Task: estimate the HSE06 result for Ag2Cl6NaSc in R3, No. 146 (remark: without LO-TO splitting).
Answer: highest optical phonon frequency at Γ 283 cm⁻¹

Q: What does HSE06 give for LiTe2V in P6_3/mmc, No. 194 (under biaxial strain of +2% in the (0001) plane) (remark: without LO-TO splitting)?
A: The highest optical phonon frequency at Γ is 336 cm⁻¹.

Q: What does MACE-MPA-0 (machine-learned potential) give for Al3GaN2P2 in P3m1, No. 156 (under biaxial strain of +1.5% in the (0001) plane) (remark: without LO-TO splitting)?
A: The highest optical phonon frequency at Γ is 649 cm⁻¹.

Q: What does HSE06+D3 give for AsBrTe in P3m1, No. 156 (using the TeAsCl cell parameters) (remark: without LO-TO splitting)?
A: The highest optical phonon frequency at Γ is 250 cm⁻¹.

Q: What does r2SCAN give for MgCdSSe in P3m1 (remark: without LO-TO splitting)?
A: The highest optical phonon frequency at Γ is 308 cm⁻¹.

Q: What does r2SCAN give for Au2In8NiPd in I4/mmm, No. 139 (using the NiPdAu2Sn8 cell parameters) (remark: without LO-TO splitting)?
A: The highest optical phonon frequency at Γ is 158 cm⁻¹.

Task: estimate the PET-OMat-S (machine-learned potential) result for As3Be2PSi2 in C2, No. 5 (remark: without LO-TO splitting).
Answer: highest optical phonon frequency at Γ 567 cm⁻¹

Task: estimate the rVV10 result for As2Ge2Te5 in P-3m1, No. 164 (ε_[11-20] = -0.75%, uniaxial) (remark: without LO-TO splitting).
Answer: highest optical phonon frequency at Γ 177 cm⁻¹

Task: estimate the PBEsol result for InBiTe2 in R3m (remark: without LO-TO splitting).
Answer: highest optical phonon frequency at Γ 117 cm⁻¹

Q: What does r2SCAN give for CsCuI2 in P4/nmm, No. 129 (remark: without LO-TO splitting)?
A: The highest optical phonon frequency at Γ is 154 cm⁻¹.

Q: What does rVV10 give for ReTiMoS6 in P3m1 (remark: without LO-TO splitting)?
A: The highest optical phonon frequency at Γ is 430 cm⁻¹.

Task: estimate the PBEsol result for C49 titanium disilicide in Cmcm, No. 63 (under biaxial strain of -1% in the (100) plane) (remark: without LO-TO splitting).
Answer: highest optical phonon frequency at Γ 474 cm⁻¹

Task: estimate the PBEsol result for BaSr3Co2Pd2N2 in Fmmm (+0.5% biaxial strain in the (010) plane) (remark: without LO-TO splitting).
Answer: highest optical phonon frequency at Γ 842 cm⁻¹

Task: estimate the PET-MAD-S 1.6 (machine-learned potential) result for Al3CuGaInO8 in R3m, No. 160 (under biaxial strain of -1% in the (0001) plane) (remark: without LO-TO splitting).
Answer: highest optical phonon frequency at Γ 777 cm⁻¹

Q: What does r2SCAN give for zinc telluride (ZnTe) in P6_3mc, No. 186 (under an applied pressure of 4 GPa) (remark: without LO-TO splitting)?
A: The highest optical phonon frequency at Γ is 218 cm⁻¹.
When ZnTe (zinc blende, F-43m) at ambient pressure is measured, the highest zone-centre phonon is 177 cm⁻¹ (single crystal, 300 K, off-resonance Raman).

Task: estimate the LC-ωPBE result for Ba2FeLuO6 in Fm-3m, No. 225 (remark: not the ground state; without LO-TO splitting).
Answer: highest optical phonon frequency at Γ 766 cm⁻¹

Q: What does PBEsol give for BiLi2SbTe4 in P2/m, No. 10 (remark: without LO-TO splitting)?
A: The highest optical phonon frequency at Γ is 216 cm⁻¹.

Task: estimate the rVV10 result for ClGaSe in P2_1/m, No. 11 (using the GaSCl cell parameters) (remark: without LO-TO splitting).
Answer: highest optical phonon frequency at Γ 402 cm⁻¹

Q: What does PBEsol give for barium indium tantalate (Ba2InTaO6) in Fm-3m, No. 225 (remark: without LO-TO splitting)?
A: The highest optical phonon frequency at Γ is 812 cm⁻¹.

Task: estimate the PBEsol result for NbVW in P-3m1 (+3.6% shear strain between [0001] and [1-100]) (remark: without LO-TO splitting).
Answer: highest optical phonon frequency at Γ 275 cm⁻¹

Task: estimate the r2SCAN result for ordered Ge0.875Si0.125 in Cm, No. 8 (remark: without LO-TO splitting).
Answer: highest optical phonon frequency at Γ 393 cm⁻¹

Task: estimate the SevenNet-l3i5 (machine-learned potential) result for K5AgO2S in P4/mmm (on the lattice of K5AuO2S) (remark: without LO-TO splitting).
Answer: highest optical phonon frequency at Γ 541 cm⁻¹

Task: estimate the HSE06 result for Hg2Mg2S3Se in R3m, No. 160 (remark: without LO-TO splitting).
Answer: highest optical phonon frequency at Γ 365 cm⁻¹

Task: estimate the HSE06 result for ordered Hf0.2Zr0.8 in Immm, No. 71 (under biaxial strain of -1% in the (010) plane) (remark: without LO-TO splitting).
Answer: highest optical phonon frequency at Γ 185 cm⁻¹